Calculated properties

ordered Mg0.875Zn0.125O [P2/m, no. 10]
functional: GGA-PBEsol
V/N: 9.4 Å3/atom

ZrCo6Ge6 [P6/mmm], +6.75% shear strain between [0001] and [1-100]
functional: GGA-PBE
mean nearest-neighbor separation: 2.408 Å
minimum distance from Co to its nearest neighbors: 2.351 Å
longest Co–X distance (X = first-shell neighbor): 2.693 Å

In2GaAlO6 [P-6m2], +0.5% biaxial strain in the (0001) plane
functional: PBE0@PBE
theoretical E_gap: 3.83 eV

Li3S2Se [P4/mmm, no. 123], under an applied pressure of 20 GPa
functional: GGA-PBE
theoretical E_gap: 0.00 eV

hcp aluminum [P63/mmc, no. 194]
functional: optB88-vdW
electronic density of states near the Fermi level (within about 0.2 eV): 0.436 states/eV per atom
average Fermi velocity: 14.73 10⁵ m/s

trirutile magnesium tantalate, -1.6% uniaxial deformation along [001]
functional: GGA-PBE
remark: doubtful: the k-points may have missed a band edge, or a crossing of bands
CBM effective mass: 1.31 mₑ

Cs2F6MoNa [Fm-3m, no. 225], +1.2% (111) biaxial strain
functional: HSE06@PBE
magnetic moment: 0.30 μ_B/atom

2H-LiNbS2, -3.6% uniaxial deformation along [11-20]
functional: CHGNet 0.3.0 (machine-learned potential)
strain-induced change in total energy: 4.528 meV per atom
uniaxial tensile stress (negative in compression): -2.751 GPa

Ba2ScTaO6 [P4/mmm]
functional: HSE
theoretical lowest direct bandgap: 2.631 eV
experiment: Ba2ScTaO6 (Fm-3m): band gap 4.66 eV (powder, diffuse reflectance)

MgZnO2 [P4/mmm], +1% uniaxial strain along [100]
functional: PET-OMAD-S (machine-learned potential)
strain-induced change in total energy: 0.805 meV per atom
uniaxial tensile stress (negative in compression): 2.637 GPa

B2 LaMg [Pm-3m]
functional: GGA-PBE
bulk modulus B0: 35 GPa

HfO6Sr2Ti [P4/mmm, no. 123], under an applied pressure of 6 GPa
functional: PET-OMAD-S (machine-learned potential)
V/N: 12.4 Å3/atom

nickel orthotellurate [R3, no. 146]
functional: GGA-PBEsol
V/N: 10.2 Å3/atom
experiment: volume 10.37 Å³/atom (292 K, diffraction)

half-Heusler BiCoZr
functional: DFT-LDA
CBM effective mass: 1.63 mₑ

K2BrI [P4/mmm], +6.75% shear strain between [100] and [001]
functional: WC
theoretical E_gap: 3.05 eV

dihafnium nitride [P42/mnm, no. 136], +2.4% (110) biaxial strain
functional: GGA-PBEsol
V/N: 15.5 Å3/atom

Se5TeZn6 [R32, no. 155], in the Mn6TeSe5 lattice
functional: GGA-PBE
remark: doubtful
electronic density of states near the Fermi level (within about 0.4 eV): 0.118 states/eV per atom

zirconium silicate [P-6m2, no. 187]
functional: GGA-PBEsol
theoretical lowest direct bandgap: 4.980 eV

beta-cobalt
functional: r²SCAN
electronic density of states near the Fermi level (within about 0.2 eV): 0.648 states/eV per atom
average Fermi velocity: 5.401 10⁵ m/s
spin polarization near EF: -60.73 %
highest spin moment of any atom: 1.891 μ_B
experiment: Co (cubic close-packed (fcc), nanocrystalline, Fm-3m): ordered moment 1.8 μB (film, 21.6 nm, for Co, 300 K, SQUID magnetometry)

MoS4Sn, 2D slab, -1% equibiaxial in-plane strain
functional: GGA-PBE
mean nearest-neighbor separation: 2.455 Å
vertical distance between the top and bottom atoms: 3.146 Å
minimum distance from Mo to its nearest neighbors: 2.410 Å
longest Mo–X distance (X = first-shell neighbor): 2.433 Å

Fe3TlTe3 [P63/m]
functional: WC
electronic density of states near the Fermi level (within about 0.4 eV): 0.677 states/eV per atom
spin polarization near EF: 34.19 %
highest spin moment of any atom: 2.033 μ_B

CoIrO6Sb2 [P4mm, no. 99]
functional: DFT-LDA
electronic density of states near the Fermi level (within about 0.2 eV): 0.727 states/eV per atom
spin polarization near EF: -44.26 %
highest spin moment of any atom: 2.117 μ_B

ordered Sn0.25Si0.25Ge0.5 [P-4m2, no. 115], +1.2% uniaxial deformation along [001]
functional: GGA-PBEsol
V/N: 25.9 Å3/atom

2H-silicon carbide [P63mc, no. 186]
functional: SevenNet-l3i5 (machine-learned potential)
elastic stiffness coefficient c44: 103.9 GPa
isotropic Poisson ratio (VRH): 0.261
empirically estimated Vickers hardness: 18.54 GPa
polycrystalline longitudinal sound velocity: 10.94 km s⁻¹
transverse acoustic velocity vT in polycrystalline form: 6.223 km s⁻¹
Debye temperature from elastic constants: 940.5 K
experiment: SiC (3C, F-43m): Debye temperature 1200 K; SiC (phase not stated): Knoop hardness 2600 kgf/mm², or 25.5 GPa (298 K), longitudinal speed of sound 12200 m/s (ceramic, ultrasonic pulse-echo), transverse speed of sound 7700 m/s, or 7.7 km/s (ceramic, hot-pressed); SiC (α, P63mc): Poisson's ratio 0.19 (ceramic)